At the r2SCAN+rVV10 level, orthorhombic LiNbRb2Se4 (space group Fddd) shows a K_0 of 16 GPa.
At the r2SCAN+rVV10 level, RbK(OH)2 (space group P21) shows a K_0 of 31 GPa.
According to DFT-r2SCAN, orthorhombic Ni3Si2Sr2 (space group Pmma) has a K_0 of 76 GPa.
At the DFT-r2SCAN level, orthorhombic Ba2O5Se (space group Fmm2) shows a K_0 of 40 GPa.
According to DFT (LDA), Ti2Ni-type CoHf2 has a K_0 of 152 GPa.
At the r2SCAN+rVV10 level, trigonal CuS2Sc (space group P3m1) shows a K_0 of 94 GPa.
According to DFT-r2SCAN, tetragonal CoGa5Lu (space group P4/mmm) has a K_0 of 101 GPa.
According to DFT-r2SCAN, monoclinic AlNaO4Si (space group P21/m) has a K_0 of 111 GPa. In the lab, AlNaO4Si (calcium ferrite type, Pnma) shows a bulk modulus of 220 GPa (K' = 4.1, compression to 40 GPa).
At the DFT-r2SCAN level, YZr3N4 (space group Pm-3m) shows a K_0 of 239 GPa.
At the r2SCAN+rVV10 level, SrMg2Bi2 (space group P-3m1) shows a K_0 of 38 GPa.
At the DFT-r2SCAN level, orthorhombic AlHf3N (space group Cmcm) shows a K_0 of 163 GPa. Experimentally, AlHf3N (phase not stated) has a bulk modulus of 149 GPa (ceramic).
At the DFT-r2SCAN level, cubic Ba2CoH6 (space group Fm-3m) shows a K_0 of 44 GPa.
At the r2SCAN+U level, CaFeO(AsO4) (space group P212121) shows a K_0 of 79 GPa.
According to DFT-r2SCAN, rhombohedral Cu3ScSe3 (space group R-3) has a K_0 of 71 GPa.
At the DFT-r2SCAN level, γ-titanium monohydride (space group P42/mmc) shows a K_0 of 137 GPa.
According to r2SCAN+rVV10, SbAsSe3 (space group P21/c) has a K_0 of 20 GPa.
At the DFT-r2SCAN level, Ti2InC (space group P63/mmc) shows a K_0 of 138 GPa. As measured, Ti2InC (P63/mmc) has a bulk modulus of 148 GPa (MAX phase).
At the r2SCAN+rVV10 level, tetragonal AgCd2GaTe4 (space group I-42m) shows a K_0 of 46 GPa.
At the r2SCAN+U level, Cu2Mg(PO4)2 (space group P-1) shows a K_0 of 113 GPa.
According to DFT-PBEsol, tetragonal CCr2LaSi2 (space group P4/mmm) has a K_0 of 163 GPa.
At the r2SCAN+D4 level, triclinic C18F10S2 (space group P-1) shows a K_0 of 13 GPa.
At the DFT-r2SCAN level, hexagonal NiSn (space group P63/mmc) shows a K_0 of 126 GPa.
According to DFT-r2SCAN, hexagonal Nb3Se4 (space group P63/m) has a K_0 of 77 GPa.
At the DFT-r2SCAN level, monoclinic Co2Fe8Ga (space group C2/m) shows a K_0 of 174 GPa.
At the r2SCAN+U level, double perovskite MnMoO6Sr2 (space group P21/c) shows a K_0 of 136 GPa.
At the DFT-PBEsol level, orthorhombic NiSr6 (space group Pnma) shows a K_0 of 14 GPa.
At the DFT-r2SCAN level, tetragonal B4Ba5O14Te (space group P4/mnc) shows a K_0 of 77 GPa.
At the DFT-r2SCAN level, orthorhombic AlGaMn (space group Amm2) shows a K_0 of 93 GPa.
At the DFT-r2SCAN level, Hf2TlC (space group P63/mmc) shows a K_0 of 138 GPa.
According to DFT-r2SCAN, tetragonal plumbous oxide (space group P4/nmm) has a K_0 of 24 GPa. Measurements on it find a bulk modulus of 23.1 GPa (powder, high-pressure X-ray diffraction).
At the DFT-r2SCAN level, triclinic As2Ba3O6 (space group P-1) shows a K_0 of 52 GPa.
At the r2SCAN+rVV10 level, orthorhombic CsLa2LiS4 (space group Cmcm) shows a K_0 of 47 GPa.